Compound, Space group, Method, Remark, Volume per atom [Å³ per atom], experiment
tetragonal intermetallic Fe2CoPd3, P4/mmm, PET-OMat-S (machine-learned potential), -, 13.6, -
orthorhombic intermetallic Fe3Co3Ni2, Fmmm, EAM (force field), -, 11.2, -
monoclinic hafnium zirconium nitride HfZr2N3, P21/m, GGA-PBEsol, -, 11.7, -
orthorhombic manganese iron boride MnFeB2, Amm2, PET-OMat-S (machine-learned potential), -, 8.2, -
BaAu5, P6/mmm, r²SCAN, -, 23.2, volume 21.23 Å³/atom (diffraction)
cubic AgBC4P4, P-43m, GGA-PBEsol, -, 26.7, -
Cu2ZnSiTe4, P1, PET-OMAD-S (machine-learned potential), -, 26.2, -
tetragonal intermetallic Zr3Co2Cu, P4/mmm, r²SCAN, -, 16.3, -
orthorhombic Ga5P3Sb2, Imm2, r2SCAN+D3(BJ), -, 23.0, -
tetragonal intermetallic Co4CuGa5, P4/mmm, GGA-PBEsol, -, 11.8, -
Co2Ni2Cu, P-3m1, HSE, doubtful, 12.0, -
rhombohedral intermetallic Ta4Mo, R-3m, r²SCAN, -, 17.5, -